Computed values

crystal, space group, system, lab value, functional, remark, cell volume per atom [Å3/atom]
rhombohedral barium titanate, -, at 5 GPa, BaTiO3 (R3m) at ambient pressure: volume = 12.84 Å³/atom (diffraction), PET-OMAD-S (machine-learned potential), -, 12
antifluorite Rb2S, Fm-3m, -0.8% biaxial strain in the (001) plane, unstrained Rb2S (Fm-3m): volume = 37.31 Å³/atom (diffraction), PBE+D3(BJ), -, 38
B2 TiRu, -, at 9 GPa, TiRu (Pm-3m) at ambient pressure: volume = 14.42 Å³/atom (diffraction), PET-OMAD-S (machine-learned potential), -, 14
pyrite-type ruthenium disulfide, -, -, volume = 14.72 Å³/atom (diffraction), DFT-PBE, -, 15
hexagonal vanadium monoselenide, No. 194, -, volume = 16.59 Å³/atom (diffraction), SevenNet-l3i5 (machine-learned potential), not the ground state, 18
B2 PdCu, No. 221, +1.2% biaxial strain in the (001) plane, unstrained PdCu (Pm-3m): volume = 13.34 Å³/atom (diffraction), MEAM (force field), -, 13
tetragonal TiTaZrAl₅, No. 123, -, -, DFT-PBEsol, -, 17
hexagonal titanium phosphide, No. 194, -, -, MACE-MPA-0 (machine-learned potential), -, 15
cubic sodium molybdate, -, -, "volume = 13.50 Å³/atom (298 K, diffraction)", RPBE, -, 15
tetragonal TaRuNiAl, No. 99, -, -, DFT-r2SCAN, -, 14
rocksalt barium telluride, -, -, volume = 42.62 Å³/atom (diffraction), PBE+D3(BJ), -, 43
CuAl2, P-3m1, -, CuAl2 (I4/mcm): volume = 14.96 Å³/atom (diffraction), rSCAN, -, 14